| Compound | Space group | Case | Functional | Result | experimental value |
|---|---|---|---|---|---|
| AlSb | F-43m, cubic | - | r2SCAN meta-GGA | VRH Poisson's ratio 0.258; Vickers hardness (empirical model) 4.883 GPa; longitudinal wave speed cL in a polycrystal 4.869 km/s; vt (polycrystal) 2.782 km/s; elastic-constant Debye temperature TD 297.7 K | Poisson's ratio = 0.268 (isotropic average of measured elastic constants), Knoop hardness = 4 GPa, longitudinal speed of sound = 4.91 km/s, transverse speed of sound = 2.84 km/s, Debye temperature = 292 K (referred to 0 K) |
| ScInO3 | Pm-3m, cubic | - | GGA-PBE | VRH Poisson's ratio 0.360; longitudinal wave speed cL in a polycrystal 5.838 km/s; vt (polycrystal) 2.729 km/s; elastic-constant Debye temperature TD 384.9 K | - |
| B2 PdCa | - | - | SCAN | VRH Poisson's ratio 0.386; longitudinal wave speed cL in a polycrystal 4.079 km/s; vt (polycrystal) 1.759 km/s; elastic-constant Debye temperature TD 213.2 K | - |
| MgCu2-type Al2Sr | - | - | PBEsol+D3(BJ) | VRH Poisson's ratio 0.192; longitudinal wave speed cL in a polycrystal 5.681 km/s; vt (polycrystal) 3.507 km/s; elastic-constant Debye temperature TD 411.3 K | - |
| zinc-blende CuCl | F-43m, cubic | - | revTPSS | VRH Poisson's ratio 0.454; longitudinal wave speed cL in a polycrystal 3.844 km/s; vt (polycrystal) 1.115 km/s; elastic-constant Debye temperature TD 141.2 K | Poisson's ratio = 0.396 (zincblende, Hill average from single-crystal stiffnesses, ultrasonic pulse), longitudinal speed of sound = 3.512 km/s (zincblende, Hill average from single-crystal stiffnesses, ultrasonic pulse), transverse speed of sound = 1.456 km/s (zincblende, Hill average from single-crystal stiffnesses, ultrasonic pulse), Debye temperature = 240 K (sphalerite, 300 K) |
| CrLiCsO4 | F-43m, cubic | - | GGA-PBE | VRH Poisson's ratio 0.338; longitudinal wave speed cL in a polycrystal 4.050 km/s; vt (polycrystal) 2.003 km/s; elastic-constant Debye temperature TD 247.0 K | - |
| NbCrN2 | Fd-3m, cubic | - | GGA-PBEsol | VRH Poisson's ratio 0.326; longitudinal wave speed cL in a polycrystal 7.811 km/s; vt (polycrystal) 3.973 km/s; elastic-constant Debye temperature TD 626.1 K | - |
| TaTe4 | P4/mcc | - | r2SCAN meta-GGA | VRH Poisson's ratio 0.243; longitudinal wave speed cL in a polycrystal 3.025 km/s; vt (polycrystal) 1.762 km/s; elastic-constant Debye temperature TD 186.5 K | - |
| half-Heusler NiScSb | - | - | DFT-LDA | VRH Poisson's ratio 0.248; longitudinal wave speed cL in a polycrystal 5.691 km/s; vt (polycrystal) 3.294 km/s; elastic-constant Debye temperature TD 416.4 K | - |
| CdMg3Te4 | P-43m, cubic | - | GGA-PBEsol | VRH Poisson's ratio 0.354; longitudinal wave speed cL in a polycrystal 3.538 km/s; vt (polycrystal) 1.680 km/s; elastic-constant Debye temperature TD 174.6 K | - |
| KLaTi2O6 | Fm-3m | on the lattice of KLaHf2O6 | GGA-PBE | VRH Poisson's ratio 0.200; longitudinal wave speed cL in a polycrystal 6.304 km/s; vt (polycrystal) 3.862 km/s; elastic-constant Debye temperature TD 525.9 K | - |
| AuPt7 | Fm-3m, cubic | - | GGA-PBEsol | VRH Poisson's ratio 0.389; longitudinal wave speed cL in a polycrystal 4.110 km/s; vt (polycrystal) 1.749 km/s; elastic-constant Debye temperature TD 237.3 K | - |